At the HSE06 level, Ti2InO in P63/mmc shows a mean atomic volume of 14.1 Å^3/atom.

At the PBEsol level, AlBAsSb in Pmm2 (-0.5% biaxial strain parallel to (001)) shows a DOS near EF (about ±0.2 eV) of 0.088 states/eV per atom, a strain energy per atom of 0.492 meV per atom and an avg. in-plane stress (+ = tension) of -0.710 GPa.

According to HSE06, Ca2Au2SeTeF2 in P4mm (at the lattice parameters of Ca2Ag2SeTeF2) has a calculated minimum direct band gap of 1.087 eV.

According to SevenNet-0 (machine-learned potential), NbNi4Ga in C2/m (+2% biaxial strain parallel to (010)) has a wavenumber of the lowest-lying optical phonon at the Brillouin zone centre (negative if imaginary) of 87.90 cm⁻¹.

According to MACE-MPA-0 (machine-learned potential), CaCo2Si2 in I4/mmm (+3% uniaxial strain along [110]) has a wavenumber of the lowest-lying optical phonon at the Brillouin zone centre (negative if imaginary) of 171.9 cm⁻¹.

According to HSE06, MgAgInSn in Cm has a DOS near EF (about ±0.2 eV) of 0.279 states/eV per atom and a ⟨vF⟩ of 7.064 10⁵ m/s.

According to SevenNet-0 (machine-learned potential), Sr5TeS3Se in Cm has a vt (polycrystal) of 2.354 km s⁻¹ and a Debye temperature derived from elastic moduli of 249.4 K.

According to PBEsol, CaLaS2 in R-3m (at the lattice parameters of CaYS2) has a resistivity ρ at 300 K of 19.2 micro-ohm cm.

According to HSE06, Al3NP2 in Imm2 has a calculated energy gap of 1.05 eV.

At the r²SCAN level, Ba2LaRuO6 in R-3 (+0.75% biaxial strain parallel to (0001)) (remark: not the ground state; without LO-TO splitting) shows a highest phonon wavenumber at q = 0 (without LO–TO splitting) of 731 cm⁻¹.

At the HISS level, CsKPbF6 in P3m1 (remark: doubtful: the cell and its end members may not have kept one structure) shows a ΔH_mix relative to Cs2PbF6 (P-3m1) and K2PbF6 (P-3m1) of 12.29 meV per atom.

According to PBEsol, ZrPdGa in P-6m2 (at the lattice parameters of NbPdGa) has a ⟨vF⟩ of 5.440 10⁵ m/s, a ħω_p (directional average) of 5.273 eV, an intraband plasma frequency ωp (E ∥ ab) of 3.562 eV, a Drude plasma energy ħω_p along the c axis of 7.618 eV, a ⟨ρλ⟩ (orientational average) of 10.81 10⁻¹⁶ Ω m² and a basal-plane ρλ of 21.54 10⁻¹⁶ Ω m².

At the HSE06 level, InAlSe2 in C2/m (on the lattice of InAlS2) shows a DOS near EF (about ±0.2 eV) of 0.024 states/eV per atom.

According to r²SCAN, La4Mg3Ga in R-3m (at 2 GPa) has a wavenumber of the lowest-lying optical phonon at the Brillouin zone centre (negative if imaginary) of 65.59 cm⁻¹.

According to vdW-DF3-opt2, InSiS3 in P-31m has a G_VRH of 20.03 GPa, a Young's modulus (Voigt–Reuss–Hill average) of 50.79 GPa, a stiffness matrix element C11 of 118.2 GPa, a stiffness matrix element C12 of 36.84 GPa and a stiffness matrix element C13 of 10.32 GPa.

At the PBEsol level, 4H hexagonal Ag (uniaxial strain ∥ [11-20]: -1.2%) (remark: without LO-TO splitting) shows a highest phonon wavenumber at q = 0 (without LO–TO splitting) of 179 cm⁻¹.

At the PET-OMat-S (machine-learned potential) level, YScAsTe in R3m shows a stiffness matrix element C44 of 51.96 GPa, a VRH Poisson's ratio of 0.240, an aggregate compressional wave velocity VP of 4.757 km s⁻¹, a vt (polycrystal) of 2.781 km s⁻¹ and a Debye temperature derived from elastic moduli of 313.7 K.

According to WC, L12 ZrIr3 (at the lattice parameters of ZrPt3) has a DOS near EF (about ±0.2 eV) of 0.744 states/eV per atom and a ⟨vF⟩ of 4.884 10⁵ m/s.

At the PET-OMAD-S (machine-learned potential) level, Re3Ru5 in P-6m2 shows a mean atomic volume of 13.8 Å^3/atom.

According to r2SCAN+D3(BJ)-ATM, B3AlP3As in Pmm2 has a calculated energy gap of 0.21 eV.

At the PET-MAD-S 1.6 (machine-learned potential) level, Ti4Al3 in P6/mmm shows a formation enthalpy of -0.39 eV/atom.

At the BEEF-vdW level, anatase TiO2 shows a wavenumber of the lowest-lying optical phonon at the Brillouin zone centre (negative if imaginary) of 103.4 cm⁻¹.

According to HSE06, Sc2AsSe in R-3m (at the lattice parameters of Sc2AsS) has a calculated energy gap of 0.00 eV.

According to r²SCAN, LuTiGa in P4/nmm has a density ρ of 7.938 g/cc, a ⟨dNN⟩ of 2.816 Å, an a of 4.035 Å, a c of 7.517 Å and a ⟨d⟩ from the Ga site to its 9 NNs of 2.871 Å.

At the PBEsol level, Mg2Zr2Au2AgZn in P-4m2 shows a bulk modulus B0 of 115 GPa.

According to LDA, VRuGe in P-6m2 (at the lattice parameters of NbRuGe) has a DOS near EF (about ±0.2 eV) of 0.778 states/eV per atom and a ⟨vF⟩ of 3.791 10⁵ m/s.

According to r²SCAN, Cu2ZnI4 in P-42m has a wavenumber of the lowest-lying optical phonon at the Brillouin zone centre (negative if imaginary) of 49.99 cm⁻¹.

Experiment gives BaCrF6 (R-3m) at ambient pressure a volume of 13.83 Å³/atom (diffraction). At the r2SCAN+rVV10 level, BaCrF6 in R-3m (under 4 GPa pressure) shows a mean atomic volume of 12.9 Å^3/atom.

At the HISS level, TiGaSi in Cmcm (under 3 GPa pressure) shows a mean atomic volume of 14.3 Å^3/atom.

According to LDA, PdAuIn2 in Fm-3m (on the lattice of PdNiIn2) has a DOS near EF (about ±0.2 eV) of 0.213 states/eV per atom and a ⟨vF⟩ of 12.58 10⁵ m/s.

According to PET-MAD-S 1.6 (machine-learned potential), AgTeF6 in Fm-3m (+2.4% biaxial strain parallel to (111)) has a strain energy per atom of 0.671 meV per atom and an avg. in-plane stress (+ = tension) of 0.284 GPa.

At the PBEsol level, CsClF2 in C2/m shows a G_VRH of 3.02 GPa, a Young's modulus (Voigt–Reuss–Hill average) of 8.27 GPa, a VRH Poisson's ratio of 0.369, an aggregate compressional wave velocity VP of 2.187 km s⁻¹ and a vt (polycrystal) of 0.996 km s⁻¹.